* CdZn3Se4 [P-43m, No. 215]: GW (G₀W₀@r2SCAN) calculated minimum vertical gap between the valence and conduction bands 2.37 eV, quasiparticle weight at the valence band maximum 0.78, CBM quasiparticle weight Z 0.81, calculated E_g (with SOC) 2.25 eV, calculated min. direct gap (incl. SOC) 2.25 eV [experiment: CdZn3Se4 (alloy, F-43m): band gap = 2.46 eV (film, 15 K, photoluminescence)]
* K2PaU2S6 [C2/m]: HSE06 calculated minimum vertical gap between the valence and conduction bands 0.84 eV
* Fr2MnV2O6Br2 [Cmm2, No. 35]: HSE06 calculated minimum vertical gap between the valence and conduction bands 3.23 eV, calculated E_g (with SOC) 3.17 eV
* C14H10Cl2Cu2N4 [P21/c]: HSE06 calculated minimum vertical gap between the valence and conduction bands 1.75 eV, calculated E_g (with SOC) 1.69 eV
* Rb2PuBr2Cl4 [C2/m, No. 12]: HSE06 calculated minimum vertical gap between the valence and conduction bands 2.75 eV
* Rb3Nd2DySe6 [C2/m, No. 12]: HSE06 (remark: 4f levels left out) calculated minimum vertical gap between the valence and conduction bands 3.10 eV
* Na2Ti6O13 (sodium hexatitanate) [C2/m, No. 12]: r2SCAN calculated minimum vertical gap between the valence and conduction bands 3.46 eV [experiment: band gap = 3.5 eV (powder)]
* Sc(HPO4)(H2PO4)·H2O [P2_1/c, No. 14]: r2SCAN calculated minimum vertical gap between the valence and conduction bands 5.48 eV
* RbTlI2 [P4/mmm]: HSE06 calculated minimum vertical gap between the valence and conduction bands 3.03 eV, calculated E_g (with SOC) 2.06 eV, calculated min. direct gap (incl. SOC) 2.33 eV
* Li2NdTmSe4 [P2/m, No. 10]: HSE06 (remark: 4f levels left out) calculated minimum vertical gap between the valence and conduction bands 2.24 eV
* RbGaS2 [C2/c, No. 15]: HSE06 calculated minimum vertical gap between the valence and conduction bands 3.85 eV, calculated E_g (with SOC) 3.85 eV
* Ag5SiO4 [Pnnm]: HSE06 calculated minimum vertical gap between the valence and conduction bands 1.79 eV, calculated E_g (with SOC) 1.52 eV